First-principles data

Formula & Space group & Case & Functional & Result & measured \\
\hline
PbRhCl6 & No. 166 & cell parameters taken from BaRhCl6 & MS0 & calculated band-gap energy 0.00 eV & - \\
Gd2BiO2 & No. 139 & ε_biax = -2% in the (001) plane & BLYP+U & magnetic moment 2.80 Bohr magnetons per atom & - \\
ScNaSSe & No. 160 & cell parameters taken from ScAgSSe & DD-r2SCANH & calculated band-gap energy 3.11 eV & - \\
AgAuCl4 (silver tetrachloroaurate) & No. 15 & ε_biax = -2% in the (001) plane & r2SCAN+D3(BJ)-ATM+SOC & atomic volume 24.2 Å3/atom & unstrained AgAuCl4 (C2/c): volume 24.88 Å³/atom (diffraction) \\